crystal	symmetry	system	method	remark	result	experimental value
AgGaSn	Fmmm	-	LDA	-	density of states within about 0.2 eV of the Fermi level 0.396 states/eV per atom	-
SrAuZn2Sn	I4mm	-	PBEsol	-	formation energy -0.5 eV per atom	-
NbNiGe	I4/mmm	-	r2SCAN	-	resistivity times mean free path, ρλ (along c) 11.21 10⁻¹⁶ Ω m²	-
AgMgCl3	R-3	-	LDA	-	lowest optical phonon at the zone centre (negative if imaginary) 33.61 cm⁻¹; mean electronic relative permittivity 3.813; long-wavelength refractive index (mean over directions) 1.953; birefringence (extraordinary less ordinary index) -0.029	-
Li2KPO3S	Cm	-	r2SCAN	-	calculated smallest direct gap 5.855 eV	-
Ba8P4SO	C2/m	-	MACE-MPA-0 (machine-learned potential)	-	formation energy -1.3 eV per atom	-
LaMgSi	I41md	-	PBEsol	-	density of states within about 0.2 eV of the Fermi level 0.833 states/eV per atom; shear modulus (Hill average) 37.32 GPa; Young's modulus (Hill average) 93.07 GPa; elastic constant C11 101.5 GPa; elastic constant C12 34.06 GPa; elastic constant C13 40.98 GPa	-
ordered Hg0.25Cd0.25Zn0.5Se	Pmm2	-	TASK	-	mean electron effective mass 0.13 electron masses	-
V6RhNi	Pm-3	-	PET-OMat-S (machine-learned potential)	without LO-TO splitting	highest zone-center phonon frequency 342 cm⁻¹	-
V3HfP2	I4mm	-	MACE-MPA-0 (machine-learned potential)	without LO-TO splitting	highest zone-center phonon frequency 387 cm⁻¹	-
AgCNS	Pnnm	biaxial ε∥ = +1.5%, (001) plane	HSE06	without LO-TO splitting	highest zone-center phonon frequency 2257 cm⁻¹	unstrained AgCNS (C2/c): highest zone-centre phonon = 2150 cm⁻¹ (powder, Raman)
Zn2Ba2O2SeTe	P3m1	-	r2SCAN	-	lowest optical phonon at the zone centre (negative if imaginary) 42.44 cm⁻¹; mean lattice thermal conductivity at 300 K 2.957 W/(m K); lattice thermal conductivity across the c axis at 300 K 3.521 W/(m K); lattice thermal conductivity along the c axis at 300 K 1.828 W/(m K); mean lattice thermal conductivity at 300 K with a single isotope of each element 2.987 W/(m K)	-
MoCs2F5	P4/mmm	-	r²SCAN+D3(BJ)-ATM	not the ground state	largest spin moment on one atom 1.942 μB	-
AuSr	R-3m	-	PBEsol	-	density of states within about 0.2 eV of the Fermi level 0.539 states/eV per atom; mean Fermi velocity 5.729 10⁵ m/s; shear modulus (Hill average) 9.38 GPa; Young's modulus (Hill average) 25.12 GPa; elastic constant C11 68.78 GPa; elastic constant C12 48.67 GPa	-
Hg3CuTi4	I4/mmm	-	PBEsol	-	calculated band gap 0.0 eV	-
Al2In3NSb4	R3m	-	r2SCAN	-	density 5.221 g/cm³; mean distance to the nearest neighbour 2.516 Å; lattice constant a 4.325 Å; lattice constant c 52.98 Å; mean distance from the Sb site to its 4 nearest neighbours 2.729 Å	-